Computed values

r²SCAN gives orthorhombic Cs<sub>3</sub>VS<sub>4</sub> (Pnma) a bulk modulus B<sub>0</sub> of 17 GPa.
r²SCAN gives cubic Nd<sub>3</sub>Cu<sub>3</sub>Sb<sub>4</sub> (I-43d) a bulk modulus B<sub>0</sub> of 78 GPa.
HSE06 gives monoclinic AgIn<sub>8</sub>Ga<sub>7</sub>Al<sub>16</sub>O<sub>48</sub> (P2) (ISPIN = 1) a density of 4.85 g/cc.
r²SCAN gives Cu<sub>i</sub> in monoclinic Li<sub>3</sub>In<sub>17</sub>N<sub>18</sub> (Pm) (remark: may include the filling of a band) a binding energy of a single interstitial Cu atom of -0.48 eV.
r2SCAN+rVV10, without spin-orbit coupling, averaged at 300 K, over all directions predicts that Be6CdH12 (R-3) has an average effective mass of holes of 1.79 m₀.
G0W0 with spin-orbit coupling predicts that hexagonal YTeF (P-6m2) has a calculated electronic band gap of 1.66 eV.
r²SCAN gives tetragonal CaGdPt<sub>2</sub> (102) (P4/mmm) a vacuum work function of 3.05 eV.
r²SCAN predicts that monoclinic Li<sub>2</sub>In<sub>3</sub>Zr<sub>10</sub>N<sub>15</sub> (C2) has a density of 6.81 g/cc, a signed distance to the hull of all other phases (positive above) of 178 meV per atom, a cohesive energy per atom of 5.99 eV atom⁻¹ and a density of states at the Fermi energy of 0.13 per eV per atom.
r²SCAN predicts that hexagonal Sc<sub>3</sub>Hf<sub>2</sub>Ga<sub>3</sub> (P6<sub>3</sub>/mcm) has an atomic volume of 20.5 Å3/atom.
r2SCAN+rVV10 predicts that rhombohedral potassium niobate (R3m) has an atomic volume of 12.9 Å3/atom. Measurements on KNbO3 (P4mm) find a volume of 12.98 Å³/atom (diffraction).
r2SCAN+rVV10 gives monoclinic Ag<sub>2</sub>MgSnO<sub>4</sub> (C2/c) a density of 6.65 g/cc, a signed distance to the hull of all other phases (positive above) of -39 meV per atom and a cohesive energy per atom of 4.46 eV atom⁻¹.
HSEsol predicts that rhombohedral Pb<sub>8</sub>Zr<sub>7</sub>TcO<sub>24</sub> (R3) has a calculated electronic band gap of 3.08 eV.